Calculated properties

* Zn3Si in P63/mmc: DFT-PBEsol volume 14.7 Å³ per atom
* Ag₃LiNa₂C₆ in R32: PET-OMat-S+D3(BJ) (machine-learned potential) volume 19.3 Å³ per atom
* Mo₃W in Cmmm: DFT (LDA) volume 15.3 Å³ per atom
* InSr₂BaO in P4/mmm: revTPSS volume 29.6 Å³ per atom
* Au₂PtLa in I4/mmm: DFT-HSE06 volume 20.6 Å³ per atom
* hexagonal Pd₂Ge in P6̄2m: HSE12 volume 14.8 Å³ per atom
* Sn₄S₅ in I4/m, biaxial ε∥ = -1.2%, (110) plane: PET-OMAD-S (machine-learned potential) volume 23.4 Å³ per atom
* GaIn₃P₂Sb₂ in Cm, at 1 gigapascals: DFT-r2SCAN volume 28.1 Å³ per atom
* cyclohexaselenium (selenium), at 4 gigapascals: vdW-DF3-opt2 volume 22.6 Å³ per atom [experiment: Se (R-3) at ambient pressure: volume 27.51 Å³/atom (diffraction)]
* InRu₂Ta in Fm3̄m: PET-OMAD-S (machine-learned potential) volume 15.6 Å³ per atom
* Zn₂CaP₂ in P3̄m1, +1.5% strain applied along the [112̄0] axis: DFT-PBEsol volume 18.6 Å³ per atom [experiment: unstrained Zn2CaP2 (P-3m1): volume 19.31 Å³/atom (diffraction)]
* Ag₂CsI₃ in Immm: MS1 volume 40.0 Å³ per atom [experiment: Ag2CsI3 (Pnma): volume 39.52 Å³/atom (diffraction)]